Simulation summary

| Formula | Space group | Case | Functional | Remark | Result | lab value |
|---|---|---|---|---|---|---|
| ScAuAg | I4mm | - | DFT-LDA | - | lowest optical phonon at the zone centre (negative if imaginary) 129.9 cm⁻¹ | - |
| Cl | Cmce | at 3 GPa | r2SCAN+D3(BJ) | - | volume 22.1 Å³ per atom | Cl (Cmce) at ambient pressure: volume 29.12 Å³/atom (160 K, diffraction) |
| TiSiO4 | I41/a | +3% uniaxial strain along [110] | r2SCAN meta-GGA | doubtful | hole mass (harmonic mean over directions) 1.429 m_e | - |
| VCr7 | I4/mmm | at 4 GPa | r2SCAN+rVV10 | - | volume 11.3 Å³ per atom | - |
| WP | I4_1md, #109 | - | DFT-LDA | doubtful: it includes the strain energy of another functional's geometry | energy relative to the Pnma structure 8.27 meV/atom | - |
| Mg2Ge | Pnma, #62 | -0.8% (001) biaxial strain | DFT (PBEsol) | - | volume 19.7 Å³ per atom | - |
| NbW7 | P4/mmm | +2.4% uniaxial strain along [110] | r2SCAN meta-GGA | - | density of states within about 0.2 eV of the Fermi level 0.340 states/eV per atom; energy relative to the unstrained cell 11.97 meV/atom; uniaxial stress, positive in tension 9.728 GPa | - |
| In3KAs2Se2 | P-4m2, #115 | - | DFT-LDA | - | formation energy -0.51 eV per atom | - |